Computed values

HSEsol run on SnCSi14 (space group P-42m, no. 111), neutral Si vacancy defect (Vac_Si) (site 5 of 5), 32 atoms per supercell finished: computed energy of the lowest unoccupied state relative to the highest occupied state = 0.184 eV
MACE-MPA-0+D3(BJ) (machine-learned potential) run on Sr2GaSbO6 (space group I4/m) finished: formation energy per atom = -2.51 eV atom⁻¹
PBE+D3(BJ) run on ordered WSe1.5Te0.5 (space group C2/m, no. 12), 2D slab, 1-layer slab (remark: doubtful) finished: ionization potential (IP) = 4.72 eV
r2SCAN meta-GGA run on diamond cubic Si, neutral Li at an interstitial site (Li_i), 54-atom simulation cell, with respect to the elemental phases (remark: doubtful: it includes the strain energy of another functional's geometry) finished: formation energy E_f = 0.45 eV
HSE06 hybrid DFT run on SnSb2Se2Te2 (space group R3m, no. 160), 2D slab, 1-layer slab (remark: doubtful) finished: EA = 4.64 eV
HSE06@PBE run on β-TaNO (space group P21/c), (001) surface, 5.2 Å film finished: computed direct band gap = 3.119 eV; vs observed: bulk TaNO (P21/c): smallest direct gap = 2.67 eV (powder, optical)
PBE+D4 run on Bi4Sb2Te5Se (space group P3m1, no. 156), neutral Sb-on-Bi antisite (Sb_Bi) (site 3 of 4), 36 atoms per supercell finished: computed energy of the lowest unoccupied state relative to the highest occupied state = 0.045 eV
MACE-MPA-0 (machine-learned potential) run on Y3BiSe4 (space group Pm-3m) (remark: doubtful: the cell and its end members may not have kept one structure) finished: formation energy referenced to the Fm-3m phases of BiSe and YSe = 67.01 meV atom⁻¹
DFT (PBE) run on V (space group Im-3m, no. 229) finished: computed bandgap = 0.00 eV; vs observed: band gap = 0 eV (a metal, no gap)
PET-MAD-S 1.6 (machine-learned potential) run on CaZnCu4 (space group Cmmm, no. 65) finished: compression modulus = 89 GPa
DFT (PBEsol) run on rock-salt TiN (space group Fm-3m, no. 225), C replacing N (C_N), site fraction 1/16 finished: cell length a = 4.212 Å, average bond length at the dopant site (6 nearest neighbors) = 2.091 Å, relative change in volume per atom = 0.405 %
PBE+D3(BJ) run on NiNb2S5 (space group Cmcm, no. 63), 2D slab, 1-layer slab finished: electronic DOS in a window of about ±0.2 eV centered on the Fermi energy = 0.227 states/eV per atom
r2SCAN+D3(BJ) run on Bi2Sb2S3Se3 (space group Cm, no. 8) finished: average volume per atom = 26.5 Å^3/atom
DFT (PBEsol) run on ZnGeAs2 (space group R3m, no. 160), neutral Li at an interstitial site (Li_i), 28 atoms per supercell finished: maximum host-atom displacement = 0.066 Å
DFT (PBE) run on CsRb3WSeO6 (space group P3, no. 143) (remark: doubtful: it includes the strain energy of another functional's geometry) finished: formation energy referenced to the P3 phases of Cs4WSeO6 and Rb4WSeO6 = 9.635 meV atom⁻¹
WC run on Hf3VO8 (space group Cm, no. 8) finished: magnetic moment = 0.08 Bohr magnetons per atom